formula	space group	system	expt.	theory	remark	result
Ta$_2$NbCN$_2$	Pm	under uniaxial strain of +2.25% in the [010] direction	-	r2SCAN	-	longest distance from N to its first shell of neighbours 2.217 Å; mean transverse strain -0.401 %
InNiBr3	Pnma	-	-	PBEsol	-	largest spin moment on one atom 1.300 μB
Sc$_2$AlN$_3$	C2/m	ordering with C2/m symmetry, 39% of pairs unlike	-	PBEsol	-	formation energy -1.78 eV/atom
HfZrTiSe6	-	sheet	-	HSE06	-	ionization energy 5.87 eV
Mg$_3$Cu$_3$As$_4$	P-43m	-	-	PET-OMat-S (machine-learned potential)	-	volume 20.3 Å³/atom
LaGdO$_2$S	P3m1	under uniaxial strain of +1.5% in the [11-20] direction	-	PBE	-	mean transverse strain -0.458 %
NbN (niobium(III) nitride)	I4$_1$md	-	-	WC	-	calculated smallest direct gap 0.653 eV
Pt5InAl	P4/mmm	-	-	PBE	-	volume 16.7 Å³/atom
ordered Mg$_{0.5}$Zn$_{0.5}$O	P-4m2	-	Mg0.5Zn0.5O (alloy, P63mc): band gap = 4.5 eV (film)	MS2	-	calculated smallest direct gap 1.942 eV
ZrTiS$_3$Se	P3m1	-	-	r²SCAN+rVV10	doubtful: it includes the strain energy of another functional's geometry	formation energy -1.63 eV/atom
LiFe$_3$F$_7$	C2/c	-	-	PBE+U	-	volume 12.5 Å³/atom
EuRu$_2$GaAs	I4mm	-0.75% (001) biaxial strain	-	PBE	-	largest spin moment on one atom 6.472 μB; energy relative to the unstrained cell 1.153 meV/atom; mean in-plane stress, positive in tension -1.050 GPa
Cu2InGaSe4	I-4	+4.5% shear strain between [001] and [100]	-	PBEsol	-	energy relative to the unstrained cell 5.036 meV/atom; shear stress 1.584 GPa
CaVPd	Pbcm	-	-	PBE	-	formation energy -0.12 eV/atom
PbHgSSe	R3m	-	-	PBEsol	without LO-TO splitting	highest zone-center phonon frequency 197 cm-1
ordered Ga$_{0.75}$Al$_{0.25}$N	P3m1	-	Ga0.75Al0.25N (alloy, P63mc): band gap = 3.95 eV (film, 106 nm, 300 K, spectroscopic ellipsometry)	GW (G0W0 from PBEsol)	-	calculated smallest direct gap 3.621 eV
Ti$_5$RuAlC$_3$	R3m	-	-	PBE	-	formation energy -0.74 eV/atom
Mg$_2$Ag$_3$Zn	R-3m	-	-	PBE	-	volume 18.8 Å³/atom
LaBiFe2O6	R32	-	-	SevenNet-0 (machine-learned potential)	-	volume 12.4 Å³/atom
Si$_2$GeO$_6$	C2	-	-	rigid-ion Morse (force field)	-	volume 13.7 Å³/atom
BiFeO$_3$ (bismuth iron oxide)	R3c	+1% (0001) biaxial strain	-	PBEsol	not the ground state	strain normal to the (0001) plane -0.888 %
hexagonal tungsten silicide	-	-	WSi2 (I4/mmm): volume = 13.48 Å³/atom (diffraction)	optB88-vdW	-	volume 13.8 Å³/atom
rock-salt titanium(III) nitride	Fm-3m	-	volume = 9.49 Å³/atom (diffraction)	PBE	-	volume 9.6 Å³/atom
AlB$_3$N$_3$P	Cm	-	-	HSE06@PBE	-	calculated smallest direct gap 1.869 eV